DFT results

Compound, Space group, Case, Theory, Remark, Result, lab value
W5Nb3, R32, -, PET-OMat-S (machine-learned potential), -, G_H 70.35 GPa; E_VRH 191.6 GPa; C11 320.1 GPa; C12 171.9 GPa; C13 200.7 GPa; C33 295.0 GPa, -
half-Heusler YNiSb, -, -, PBEsol, -, calculated bandgap 0.29 eV, -
LaNi2P2, I4/mmm, -, PBEsol, without LO-TO splitting, top zone-centre optical mode 331 cm⁻¹, -
6H-silicon carbide, -, +0.8% uniaxial strain along [0001], PET-OMAD-S (machine-learned potential), -, mean atomic volume 10.4 Å3/atom, "unstrained SiC (6-layer polytype, P63mc): volume = 10.36 Å³/atom (diffraction)"